Calculated properties

Formula	Symmetry	System	expt.	Functional	Cell volume per atom [Å³ per atom]
NaAu2	Fd-3m	at 2.5 GPa	NaAu2 (Fd-3m) at ambient pressure: volume = 20.16 Å³/atom (diffraction)	PBEsol	19.6